First-principles data

Ta₄GaSiN₂ (P-6m2, no. 187) by GGA-PBEsol → V/N 13.3 Å^3/atom
Nb2GaC MAX phase (P63/mmc), +1.5% biaxial strain in the (0001) plane by GGA-PBEsol → V/N 14.4 Å^3/atom
Ti₆O (P-31m, no. 162), under biaxial strain of -1% in the (11-20) plane by r²SCAN → V/N 15.1 Å^3/atom; vs experiment: unstrained Ti6O (P-31m): volume 15.43 Å³/atom (diffraction)
InAl2N3 (P3m1), at 4.5 GPa by r²SCAN → V/N 11.8 Å^3/atom
BaLa₂Se₃ (P-3m1, no. 164) by PET-OMat-S (machine-learned potential) → V/N 30.9 Å^3/atom
K2BaPtO4 (I-4m2) by r2SCAN+D3(BJ)-ATM → V/N 17.1 Å^3/atom
Pb6CdTe7 (I4/mmm) by GFN1-xTB (tight binding) → V/N 30.1 Å^3/atom
Zr₆Al₂GaC₃ (C2/m, no. 12) by BEEF-vdW → V/N 17.2 Å^3/atom
Nb₂IrPd (P4/mmm, no. 123) by GGA-PBEsol → V/N 15.7 Å^3/atom
ordered Na₃AlAs₁.₅P₀.₅ (Cm, no. 8) by PET-OMAD-S+D3(BJ) (machine-learned potential) (remark: doubtful: it relaxed to a cell whose proportions differ from the given one's by over 8%) → V/N 21.4 Å^3/atom
Cu₂ZnSiSSe₃ (Cm, no. 8), under biaxial strain of -0.8% in the (001) plane by PBE0 → V/N 20.5 Å^3/atom
ordered K₂S₀.₅Se₀.₅ (P4/mmm, no. 123) by PET-MAD-S 1.6 (machine-learned potential) → V/N 35.5 Å^3/atom